{"formula": "3R-MoS2", "case": "sheet, number of layers: 4", "experiment": "MoS2 (2H monolayer, P63/mmc): ionisation energy 6.02 eV (monolayer, UPS)", "xc": "DFT-LDA", "remark": "doubtful", "IP [eV]": 5.29}
{"formula": "Sc2YGaN4", "sg": "Pmmm, #47", "xc": "DFT (PBEsol)", "V/N [Å³/atom]": 11.6}
{"formula": "Li2BaGa2(100)", "sg": "I4/mmm, #139", "case": "slab thickness = 9.9 Å", "xc": "rSCAN", "workfunction [eV]": 2.84}
{"formula": "tetragonal ZrO2(100)", "case": "slab thickness = 9.0 Å", "experiment": "ZrO2 (phase not stated): electron affinity 2.07 eV", "xc": "DFT-LDA", "electron affinity [eV]": 2.48}
{"formula": "NbCrN2", "sg": "P3m1, #156", "xc": "r2SCAN meta-GGA", "V/N [Å³/atom]": 11.9}
{"formula": "GaAl4N5", "sg": "R3m", "xc": "r2SCAN meta-GGA", "remark": "doubtful: it includes the strain energy of another functional's geometry", "E_f [eV per atom]": -1.46}
{"formula": "Sb2Se3", "sg": "Pnma, #62", "case": "sheet, number of layers: 2", "experiment": "Sb2Se3 (Pnma): electron affinity 4.15 eV", "xc": "r2SCAN+D4", "electron affinity [eV]": 4.18}
{"formula": "rhombohedral GeTe(11-20)", "case": "slab thickness = 12.7 Å", "xc": "PBE0@PBE", "IP [eV]": 5.32}
{"formula": "Mn2P2SeS5", "case": "sheet", "xc": "DFT (PBEsol)", "remark": "not the ground state; doubtful", "workfunction [eV]": 5.13}
{"formula": "GaScO3", "sg": "P3m1", "case": "sheet, 1 layer", "xc": "HSE06 hybrid DFT", "remark": "doubtful", "electron affinity [eV]": 4.17}
{"formula": "Ti2CN", "sg": "R-3m, #166", "case": "O dopant on a N site (O_N), dopant: O, 14.3%", "xc": "vdW-DF2", "N(E) within ~0.4 eV of EF [states/eV per atom]": 0.351}
{"formula": "zinc-blende CdTe", "sg": "F-43m", "case": "(110) surface, 11.5 Å film", "experiment": "CdTe (F-43m): electron affinity 4.4 eV (approximate value)", "xc": "DFT (PBE)", "electron affinity [eV]": 3.84}